[r2SCAN meta-GGA] RbNa4I5 (space group C2/m), (010) surface, 9.3 Å film: surface formation energy = 0.20 J m-2
[MACE-MPA-0 (machine-learned potential)] Pb₃MgS₃Se (space group Cm, no. 8): average volume per atom = 25.8 Å³ per atom
[DFT (PBEsol)] chalcopyrite InCuS₂ (space group I4̄2d, no. 122): formation enthalpy = -0.52 eV per atom [experiment: formation enthalpy -222 kJ/mol (give or take 0.034, from 902 to 1,110 K, by Knudsen-cell mass spectrometry)]
[DFT (PBEsol)] Ga₃In₂As₃Sb₂(010) surface (space group Cm, no. 8), 8.5 Å film: CBM depth below vacuum = 3.91 eV